Computed values

Ni$_2$PtCu$_3$ (space group No. 156) by DFT (r2SCAN) → ρ$_{calc}$ 11.54 g/cc, mean nearest-neighbor separation 2.493 Å, cell parameter a 2.600 Å, lattice parameter c 12.36 Å, average nearest-neighbor distance at the 12-coordinate Cu site 2.582 Å
Rh3Zn (space group Pm-3m) by DFT (PBEsol) → ρ$_{calc}$ 11.55 g/cc, mean nearest-neighbor separation 2.669 Å, cell parameter a 3.774 Å, average nearest-neighbor distance at the 12-coordinate Zn site 2.669 Å
BiCaLi (space group No. 186) by DFT (r2SCAN) → ρ$_{calc}$ 4.378 g/cc, mean nearest-neighbor separation 2.991 Å, cell parameter a 4.926 Å, lattice parameter c 9.240 Å, average nearest-neighbor distance at the 10-coordinate Ca site 3.478 Å
Co$_3$HfB (space group No. 221) by DFT (r2SCAN) → ρ$_{calc}$ 10.89 g/cc, mean nearest-neighbor separation 2.069 Å, cell parameter a 3.822 Å, average nearest-neighbor distance at the 2-coordinate Co site 1.911 Å
Na₂PS₄Sc (space group P2/m) by DFT (r2SCAN) → ρ$_{calc}$ 2.675 g/cc, mean nearest-neighbor separation 2.600 Å, cell parameter a 6.448 Å, b-axis length 3.689 Å, lattice parameter c 6.863 Å, angle between the a and c axes of the conventional cell 108.0 deg
BiBaO$_2$I (space group No. 63) by hybrid DFT (HSE06) → ρ$_{calc}$ 6.551 g/cc, mean nearest-neighbor separation 2.578 Å, cell parameter a 6.090 Å, b-axis length 14.42 Å, lattice parameter c 5.832 Å [experimental value: a = 6.049, b = 14.022, c = 5.821 Å (diffraction, on the paper's own axes)]
RhKS$_2$ (space group No. 164) by DFT (r2SCAN) → ρ$_{calc}$ 4.231 g/cc, mean nearest-neighbor separation 2.595 Å, cell parameter a 3.657 Å, lattice parameter c 6.986 Å, average nearest-neighbor distance at the 8-coordinate K site 3.228 Å
Zr$_2$N$_2$S (space group No. 139) by DFT (r2SCAN) → ρ$_{calc}$ 3.912 g/cc, mean nearest-neighbor separation 2.207 Å, cell parameter a 4.000 Å, lattice parameter c 12.87 Å, average nearest-neighbor distance at the 5-coordinate Zr site 2.207 Å